First-principles data

potassium vanadium selenide KVSe₂ [P6₃/mmc]
functional: DFT-LDA
average electron effective mass: 0.99 mₑ

cadmium mercury zinc telluride CdHgZn₄Te₆ [P3m1]
functional: r²SCAN
average electron effective mass: 0.09 mₑ

tin bismuth lead oxide SnBi₂PbO₆ [R3]
functional: r²SCAN
average electron effective mass: 1.50 mₑ

rubidium technetium oxide Rb₃TcO₄ [I-42m], -2% axial strain in the [100] direction
functional: HLE17
average electron effective mass: 2.74 mₑ

Br₅Cs₂HfI [I4mm]
functional: r²SCAN
remark: doubtful
average electron effective mass: 1.51 mₑ

Ba2SrO3 [C2/m], C2 order
functional: AK13
remark: doubtful
average electron effective mass: 0.64 mₑ

Al₆SSe₃Te₂ [P3m1], (0001) plane strained biaxially by +2%
functional: PBEsol+D3
average electron effective mass: 0.44 mₑ

C5N4 [R3c]
functional: SCAN+rVV10
remark: doubtful: the result may owe much to the strain of another method's geometry
average electron effective mass: 2.90 mₑ

Co₈P₈Se₃Te₅ [P1], (001) plane strained biaxially by -2%
functional: GGA-PBEsol
remark: doubtful: the cell isn't fully relaxed
average electron effective mass: 1.52 mₑ

Li5HF4 [R-3m], +1.5% biaxial strain in the (0001) plane
functional: HSE
average electron effective mass: 0.71 mₑ

potassium gold sulfide K₃AuS₂ [R32]
functional: GGA-PBEsol
average electron effective mass: 0.54 mₑ

ClRhTe [C2/m], +2.4% shear deformation between [001] and [010]
functional: rev-vdW-DF2
remark: doubtful
average electron effective mass: 0.42 mₑ

C₂₂H₃₂Te₄ [P-1]
functional: rVV10
remark: doubtful: the gap is so narrow that the bands may be inverted
average electron effective mass: 2.06 mₑ

Bi₂O₂Se (bismuth oxyselenide) [I4/mmm], -0.8% axial strain in the [100] direction
functional: GGA-PBEsol
average electron effective mass: 0.16 mₑ
observed: unstrained Bi2O2Se (I4/mmm): electron mass 0.37 m_e (along c)

cadmium tin oxide CdSn₃O₄ [P4mm], fixed MgSn₃O₄ cell
functional: DFT-LDA
remark: doubtful: the gap is so narrow that the bands may be inverted
average electron effective mass: 0.84 mₑ

intermetallic Zr₂Pd₂InBi [I-42d]
functional: mBEEF
remark: doubtful
average electron effective mass: 0.58 mₑ

As₂BiCa₄Mg₂Sb [Cm], uniaxial strain ∥ [001]: +1%, transverse dimensions constant
functional: GGA-PBEsol
average electron effective mass: 0.30 mₑ

Ca2AlBiO6 [I4/m]
functional: r²SCAN
average electron effective mass: 0.41 mₑ

Br₅HfIIn₂ [I4mm]
functional: rev-vdW-DF2
average electron effective mass: 1.08 mₑ

SrCaS2O8 [R-3]
functional: MVS
average electron effective mass: 0.50 mₑ

barium calcium tin oxide BaCaSn₂O₆ [Amm2]
functional: GGA-PBEsol
average electron effective mass: 0.19 mₑ

Br₂CuFeI₂ [P1], (001) plane strained biaxially by -1%
functional: HSE
remark: doubtful
average electron effective mass: 6.85 mₑ

BaSr2MgSb2O [I4mm]
functional: GGA-PBEsol
average electron effective mass: 0.12 mₑ

ZrO2 [P42/nmc], +2.25% shear strain between [100] and [001]
functional: TASK
average electron effective mass: 0.86 mₑ

Br₁₀CsP₂Rb₃ [Pmm2]
functional: r²SCAN
remark: doubtful
average electron effective mass: 0.66 mₑ

OSe₃Te [P1], uniaxial strain ∥ [010]: +4.5%, transverse dimensions constant
functional: r²SCAN
remark: doubtful: the cells may differ in a second way, such as a distortion that only some of them made, so their differences needn't come from the stated change
average electron effective mass: 0.91 mₑ

Cs3RhF6 [C2/m], -2% uniaxial strain along [010]
functional: GGA-PBEsol
remark: doubtful
average electron effective mass: 2.25 mₑ

lanthanum tin bismuth oxide LaSn₂BiO₆ [R-3], uniaxial strain ∥ [11-20]: +1.5%, transverse dimensions constant
functional: optB88-vdW
average electron effective mass: 0.70 mₑ

AsRuTe [P2₁]
functional: GGA-PBEsol
average electron effective mass: 0.57 mₑ

36H-silicon carbide, (0001) plane strained biaxially by -2.25%
functional: r²SCAN
average electron effective mass: 0.53 mₑ
observed: unstrained SiC (α, P63mc): electron mass 0.6 m_e (averaged effective mass)

sinoite (disilicon dinitride oxide), +1.2% shear deformation between [100] and [010]
functional: TASK
average electron effective mass: 0.47 mₑ

Cs2H2Te [C2/c], +2% biaxial strain in the (010) plane, other dimensions held
functional: r²SCAN
average electron effective mass: 0.59 mₑ